Calculated properties

Calculations on delafossite-type CuNdO2 (compare: mixture) with RPBE (remark: 4f levels left out) yield a volume V from the Hammer–Hansen–Nørskov functional (RPBE) of 18.07 Å3/atom and an energy of formation E_f at the RPBE level of -2.127 eV atom⁻¹. As measured, CuNdO2 (R-3m) has a volume of 16.99 Å³/atom (diffraction).
Calculations on Ga2Ge2SnTe3 (R3m, No. 160) with TASK yield a calculated TASK band gap indirectness (E_dir − E_g) of 0.00 eV.
With DFT-HSE06, we obtain for FLaO2Sr (P3m1, No. 156) a net magnetization of 0.00 Bohr magnetons per atom.
With DFT-r2SCAN, we obtain for Fe4Na3O8 (P-4, No. 81) an average volume per atom of 13.5 Å3/atom.
Calculations on BrMoS (F-43m, No. 216) with DD-r2SCANH with spin-orbit coupling yield a DD-r²SCANH E_g(min. direct) − E_g(fundamental) of 0.03 eV.
With G0W0 with spin-orbit coupling, we obtain for Lu3SeSF5 (R3m) a calculated band gap of 4.17 eV.
With DFT-PBE, we obtain for Nd5Sb3 (P6_3/mcm, No. 193) a formation energy per atom of -0.98 eV atom⁻¹.
Calculations on SiF3 (C2/m) with DFT-HSE06 yield a calculated E_g (direct) of 8.17 eV.
With DFT-r2SCAN, we obtain for AlF6RbSr (F-43m, No. 216) a calculated band gap of 8.33 eV.
With DFT-PBE, we obtain for FeH8Sr (P2_1/m, No. 11) a formation energy per atom of -0.21 eV atom⁻¹.
With r2SCAN+U, we obtain for CuFe2Li5O8 (P2, No. 3) a formation energy per atom of -1.70 eV atom⁻¹.
With DFT-r2SCAN, we obtain for GdPd2Hg (Fm-3m) an average volume per atom of 19.4 Å3/atom.
With DFT-r2SCAN, we obtain for Zr7Mn2Te2 (Imm2) a net magnetization of 0.00 Bohr magnetons per atom.
Calculations on KPPdS4 (P4_2/mnm, No. 136) with DFT-r2SCAN yield an optical dielectric constant calculated with r2SCAN of 4.14.
With DFT-HSE06, we obtain for CaB2O4 (P21/c) a calculated band gap of 8.40 eV.
Calculations on ordered Rb0.5Na0.5VO3 (P-4, No. 81) with DFT-r2SCAN yield a net magnetization of 0.00 Bohr magnetons per atom.
Calculations on La2O12S3 (C222, No. 21) with DFT-r2SCAN yield an average volume per atom of 16.7 Å3/atom.
Calculations on Cu2S2Sr (P-3m1, No. 164) with DFT-HSE06 yield a calculated E_g (direct) of 2.17 eV, a crystallographic density D_x of 4.90 g/cm³ and a ΔE vs. competing phases of 13 meV per atom.
Calculations on GeIrLiO4 (Imma, No. 74) with DFT-r2SCAN yield a formation energy per atom of -1.47 eV atom⁻¹.
Calculations on LiAu3S2 (Pccm) with r2SCAN+rVV10 yield a modulus of rigidity (G) of 8 GPa and a tensile modulus of 22 GPa.
With DFT-r2SCAN, we obtain for CoFe7N (I-4m2, No. 119) a net magnetization of 2.28 Bohr magnetons per atom.
With r2SCAN+U, we obtain for CrLi2O4 (I-42d, No. 122) (element: Li) an average binding energy of interstitial Li of 2.76 eV atom⁻¹, an average Li intercalation voltage of 2.76 V, a volume increase of the Li-filled structure relative to the unfilled host of 6.7 %, a lithium atoms accommodated per host formula unit of 1 and a decomposition energy after filling with lithium (negative if stable) of 21 meV per atom.
Calculations on NaAuCO3 (P4/mcc) with DFT-r2SCAN yield a formation energy per atom of -1.26 eV atom⁻¹.
With DFT-r2SCAN, we obtain for AuBiK2 (Cmcm, No. 63) a calculated E_g (direct) of 1.33 eV.
Calculations on F6HfMn (Cmcm, No. 63) with r2SCAN+U (remark: the magnetic order is undecided) yield a net magnetization of 0.00 Bohr magnetons per atom.
With DFT-r2SCAN, we obtain for N2TaTi (I4_1/amd, No. 141) a crystallographic density D_x of 10.58 g/cm³, a ΔE vs. competing phases of 148 meV per atom, an E_coh of 7.06 eV atom⁻¹ and a N(E_F) of 0.41 per eV per atom.
With DFT-r2SCAN, we obtain for Mn3NPt antiperovskite a crystallographic density D_x of 9.77 g/cm³, a ΔE vs. competing phases of -47 meV per atom, an E_coh of 4.69 eV atom⁻¹ and a N(E_F) of 0.35 per eV per atom.
With DFT-r2SCAN, we obtain for AgMgSc (I4mm, No. 107) a modulus of rigidity (G) of 32 GPa and a tensile modulus of 82 GPa.
Calculations on Ba3Mn2O8 (R-3m) with DFT-PBEsol yield a W (frontier d-orbital bandwidth) of 0.55 eV, a largest transfer integral within the frontier d-band manifold of 0.059 eV and a spread of the on-site energies of the frontier d orbitals of 0.00 eV.
Calculations on Br4CuFe (P-42c, No. 112) with r2SCAN+rVV10 yield a crystallographic density D_x of 4.40 g/cm³, a ΔE vs. competing phases of -26 meV per atom and an E_coh of 3.09 eV atom⁻¹.
With r2SCAN+rVV10, we obtain for CsF5Tl4 (C2/m, No. 12) a formation energy per atom of -2.08 eV atom⁻¹.
With r2SCAN+rVV10, we obtain for Cs2F6Pu (Fm-3m, No. 225) an average volume per atom of 21.6 Å3/atom.